Within PBE, a sheet of germanium selenide (+1.5% in-plane biaxial strain) is found to have a theoretical band gap of 1.30 eV.
CTiW in Pna21, no. 33 ((001) plane strained biaxially by +1.5%) was studied in PBEsol, where its theoretical band gap equals 0.00 eV.
Within PBE, Pb4HfZrSn2O12 in Amm2 (+1% biaxial strain in the (100) plane) is found to have a theoretical band gap of 2.19 eV.
InSbSeTe2 in Cm, no. 8 was studied in r2SCAN+rVV10 (remark: doubtful: so small a gap may close between the k-points), where its theoretical band gap equals 0.10 eV.
Hf2O8SiZr in Cm, no. 8 was studied in LDA, where its theoretical band gap equals 3.48 eV.
NbSSe in R3m was studied in LDA, where its theoretical band gap equals 0.00 eV.
B2CoFe in P21/m, no. 11 ((001) plane strained biaxially by -0.8%) was studied in PBE, where its theoretical band gap equals 0.00 eV.
Within HSE06@PBE, AlAs2B4N3 in Cm, no. 8 (pressure: 3 GPa) is found to have a theoretical band gap of 0.70 eV.
Within r2SCAN, Cd3In in Pm-3m, no. 221 is found to have a theoretical band gap of 0.00 eV.
Within PW91, NbMoS3 in P21/m (+0.75% shear strain between [001] and [010]) is found to have a theoretical band gap of 0.00 eV.
ReNbTe4 in P3m1 was studied in rev-vdW-DF2, where its theoretical band gap equals 0.00 eV.
C14 Laves phase Fe2Ti in P63/mmc, no. 194 ((0001) plane strained biaxially by -1.6%) was studied in r2SCAN (remark: doubtful), where its theoretical band gap equals 0.00 eV.
A sheet of PPbS3 was studied in HSE06@PBE, where its theoretical band gap equals 2.87 eV.
O6PbSrTi2 in P4/mmm, no. 123 ((001) plane strained biaxially by +0.75%) was studied in PBE, where its theoretical band gap equals 1.84 eV. As measured, Pb0.5Sr0.5TiO3 (alloy) has an optical gap of 3.55 eV (film).
Within PBE, In5AlN3As3 in Cm (+0.75% uniaxial strain along [010]) is found to have a theoretical band gap of 0.00 eV.
Hf8C3N3 in C2/m (-1% biaxial strain in the (001) plane) was studied in r2SCAN, where its theoretical band gap equals 0.00 eV.
Within HSE06@PBE, AlGaSb2 in Cm, no. 8 (uniaxial strain ε = +1.5% along [010]) is found to have a theoretical band gap of 1.01 eV.
Within optB86b-vdW, NbAlN in P4/nmm is found to have a theoretical band gap of 0.00 eV.
Within r2SCAN, Ag2In2NF in P4mm (at 10 GPa) is found to have a theoretical band gap of 0.00 eV.
Within HSE06@PBE, SSe3W2 in P3m1, no. 156 ((0001) plane strained biaxially by -2.4%) is found to have a theoretical band gap of 1.43 eV.
GeNiSe2 in P4mm, no. 99 was studied in HSEsol, where its theoretical band gap equals 0.00 eV.
Within revPBE+D3(BJ), Bi4S3Te3 in R3m, no. 160 is found to have a theoretical band gap of 0.32 eV. In the lab, Bi2Te1.5S1.5 (alloy, R-3m) shows a band gap of 0.2 eV (ARPES at 10-80 K).
Within PBE+D3(BJ), a sheet of GeSSe (remark: doubtful: the gap is so narrow that the bands may be crossed or inverted) is found to have a theoretical band gap of 0.09 eV.
Within PBE, HfO6Sr2Ta in I4/m, no. 87 is found to have a theoretical band gap of 0.00 eV.